Computed values

formula  space group  system  functional  result  experiment
Mn3GeO8  Cmmm  -  HSE06  computed bandgap 2.1 eV  -
TlB<sub>4</sub>N<sub>4</sub>  P2/m  -  r2SCAN+rVV10  transparency bandwidth above the lowest plasmon energy 0.91 eV; spectral width of the hyperbolic region 1.99 eV; chroma C* 57; L* 76; a* -4; b* value 57  -
LiPdSb  P6<sub>3</sub>/mmc  -  r2SCAN  elastic shear modulus 19 GPa; Young's modulus E 53 GPa  -
(10-1)-oriented BaLaN<sub>4</sub> surface  C2  -  r2SCAN  surface energy per unit area 0.6 J/m²  -
ordered PbTe<sub>0.5</sub>Se<sub>0.5</sub>  R-3m  -  r2SCAN+rVV10  elastic shear modulus 29 GPa; Young's modulus E 72 GPa  -
tetragonal TiSnO<sub>3</sub>  -  -  HSE06  computed min. direct gap 3.32 eV  -
SrAuIn<sub>6</sub>  P4/mmm  -  r2SCAN  total magnetic moment per atom 0.0 μB/atom  -
CaGaB<sub>2</sub>O<sub>5</sub>(OH)  Pna2<sub>1</sub>  -  G0W0 with spin-orbit coupling  computed bandgap 7.5 eV  -
Y<sub>2</sub>Bi<sub>5</sub>Ga<sub>2</sub>O<sub>11</sub>  Aem2  -  r2SCAN  formation energy from the elements -1.9 eV/atom  -
BaCu2  P6/mmm  -  r2SCAN  mass density 5.97 g/cm3; signed distance to the hull of all other phases (positive above) 42 meV per atom; crystal binding energy relative to isolated atoms 3.26 eV/atom; DOS at E<sub>F</sub> 0.43 per eV per atom  -
Sc<sub>2</sub>WC<sub>3</sub>  P3<sub>1</sub>12  -  r2SCAN  mass density 7.50 g/cm3; signed distance to the hull of all other phases (positive above) 12 meV per atom; crystal binding energy relative to isolated atoms 7.02 eV/atom; DOS at E<sub>F</sub> 0.14 per eV per atom  -
CuInHfS<sub>3</sub>  Cmcm  -  r2SCAN  formation energy from the elements -1.1 eV/atom  -
TiAgAu<sub>3</sub>  Cm  -  LDA  elastic shear modulus 54 GPa; Young's modulus E 148 GPa  -
Ba<sub>2</sub>LaAu<sub>2</sub>Zn  P4/mmm  -  r2SCAN  incompressibility 38 GPa  -
(112)-oriented HoScZn surface  Pnma  -  PBEsol  surface energy per unit area 1.4 J/m²  -
CuBO<sub>2</sub>  I-42d  temperature: 300  r2SCAN+U  phonon thermal conductivity in the c direction at 300 K from the BTE with r2SCAN+U force constants 10.78 W/(m·K)  -
Rb<sub>3</sub>ReO<sub>5</sub>  P2<sub>1</sub>  -  r2SCAN0  computed min. direct gap 5.39 eV; mass density 4.46 g/cm3; signed distance to the hull of all other phases (positive above) 36 meV per atom  -
MgHfAlB<sub>6</sub>  P6mm  -  r2SCAN  mass density 5.85 g/cm3; signed distance to the hull of all other phases (positive above) 57 meV per atom; crystal binding energy relative to isolated atoms 5.85 eV/atom; DOS at E<sub>F</sub> 0.07 per eV per atom  -
Ti<sub>3</sub>Po<sub>2</sub>O<sub>10</sub>  P1  -  r2SCAN  incompressibility 85 GPa  -
Fe<sub>4</sub>CoAlSi<sub>4</sub>  R3m  -  PBEsol  elastic shear modulus 132 GPa; Young's modulus E 337 GPa  -
GaAl2GeO5N  Cm  -  HSE06  formation energy from the elements -2.1 eV/atom  -
NiMn<sub>2</sub>F<sub>6</sub>  R3  -  r2SCAN+U  mass density 3.88 g/cm3  -
SrCdOS  P63mc  -  r2SCAN  mass density 4.77 g/cm3; signed distance to the hull of all other phases (positive above) -18 meV per atom; crystal binding energy relative to isolated atoms 4.08 eV/atom  -
DyMg<sub>2</sub>Ir<sub>3</sub>  P-3m1  -  phonons alone in r2SCAN, at 300 K  r2SCAN electron mean free path at 300 K 21.6 nm  -
GaSiP2ON5  P1  temperature: 300  Boltzmann equation in r2SCAN  direction-averaged lattice contribution to the thermal conductivity at 300 K from Boltzmann transport theory at the r2SCAN level 39.65 W/(m·K); r2SCAN phonon thermal conductivity κ<sub>ph</sub> in the direction of poorest heat conduction at 300 K 32.3 W/(m·K); max-to-min anisotropy ratio of the phonon thermal conductivity at 300 K from r²SCAN BTE calculations 1.42; mean fractional phonon linewidth at T = 300 K from r²SCAN Boltzmann transport calculations 0.57 %; off-diagonal share of the lattice thermal conductivity at 300 K from r2SCAN Boltzmann transport 0.26 %  -
(114)-oriented SrTi<sub>2</sub>SnO<sub>6</sub> surface  I4mm  -  r2SCAN  surface energy per unit area 0.9 J/m²  -
(001)-oriented MgZn<sub>4</sub>InAlO<sub>8</sub> surface  P2<sub>1</sub>/c  -  r2SCAN  surface energy per unit area 0.6 J/m²  -
ThMgNi<sub>4</sub>  F-43m  -  r2SCAN  V/N 15 A^3/atom  -
FeNbO<sub>4</sub> (iron(III) niobate)  P2<sub>1</sub>2<sub>1</sub>2<sub>1</sub>  -  r2SCAN+U  V/N 11 A^3/atom  FeNbO4 (P2/c): volume 10.82 Å³/atom (diffraction)
CaVO<sub>3</sub>  Pnma  -  HSE06, on the structure from r2SCAN+U, of the electrons alone, at long wavelengths  optical birefringence 0.015; refractive index 1.866  -
CuAuSiTe3  P21  -  HSE06  computed min. direct gap 0.88 eV  -
Ga2AlAs3  Cmc21  -  HSEsol  computed min. direct gap 1.77 eV; computed band gap with SOC 1.65 eV; mass density 4.84 g/cm3; signed distance to the hull of all other phases (positive above) 12 meV per atom  -